First-principles data

- OsTe₂ in Pa3̄, No. 205: BLYP energy of formation 0.14 eV per atom
- MgRh₂Sn in Fm3̄m, No. 225: PBE energy of formation -0.62 eV per atom
- Sn5C3Ge2 in Imm2: LDA energy of formation 0.68 eV per atom
- CoPt₃Si₈ in Cmmm, No. 65: PBE energy of formation -0.45 eV per atom
- Cu₃Au₃InSn in Pmm2, No. 25: LDA energy of formation 0.18 eV per atom
- Cu₂HgO₄ in I4₁/amd, No. 141: SevenNet-0 (machine-learned potential) energy of formation -0.43 eV per atom
- Ti2VC2Si in P63mc: LAK (remark: doubtful: it includes the strain energy of another functional's geometry) energy of formation -0.75 eV per atom
- LiTaO₃ in Cmcm, No. 63: PBE energy of formation -2.58 eV per atom [expt.: LiTaO3 (rhombohedral, R3c): formation enthalpy = -2.935 eV/atom (powder, 298 K, oxide melt solution calorimetry with thermochemical cycle)]
- ordered Bi₂Se₀.₇₅Te₀.₂₅ in P3m1, No. 156: PBE (remark: doubtful: it includes the strain energy of another functional's geometry) energy of formation -0.13 eV per atom
- WPBr in P6̄m2, No. 187: vdW-DF-cx (remark: doubtful: it includes the strain energy of another functional's geometry) energy of formation 0.07 eV per atom
- In2SeS in R3m: r2SCAN+D3(BJ) energy of formation -0.70 eV per atom
- CSi₂ in P3m1, No. 156: PET-OMAD-S (machine-learned potential) energy of formation 0.19 eV per atom
- TiTaGe₂Si₂ in C2, No. 5: r²SCAN energy of formation -0.36 eV per atom
- pyrochlore Y₂Ge₂O₇ in Fd3̄m, No. 227: MACE-MPA-0 (machine-learned potential) energy of formation -2.76 eV per atom
- GaIn₂N₃ in P3m1, No. 156: PBEsol (remark: doubtful: it includes the strain energy of another functional's geometry) energy of formation -0.13 eV per atom
- Ba₂TiRuO₆ in Fm3̄m, No. 225: SevenNet-l3i5 (machine-learned potential) energy of formation -2.42 eV per atom
- HfTa₄C₅ in Immm, No. 71: PBEsol (remark: doubtful: it includes the strain energy of another functional's geometry) energy of formation -0.76 eV per atom
- Ca₂TiPbO₆ in P4/mmm, No. 123: PBEsol energy of formation -2.33 eV per atom
- Si₆GeSn₅ in P3m1, No. 156: MS2 energy of formation 0.17 eV per atom
- CdBeSeTe in P3m1, No. 156: PBE energy of formation -0.49 eV per atom
- ZrNiSi₄ in R3̄m, No. 166: r²SCAN (remark: doubtful: it includes the strain energy of another functional's geometry) energy of formation -0.40 eV per atom
- ordered W₀.₅Mo₀.₅B in I4̄m2, No. 119: MACE-MPA-0 (machine-learned potential) energy of formation -0.45 eV per atom
- GeSc4Te7 in P-3m1: r²SCAN (remark: doubtful: it includes the strain energy of another functional's geometry) energy of formation -1.15 eV per atom
- anti-K2NiF4-type Sr₄P₂O: r2SCAN+rVV10 (remark: doubtful: it includes the strain energy of another functional's geometry) energy of formation -1.81 eV per atom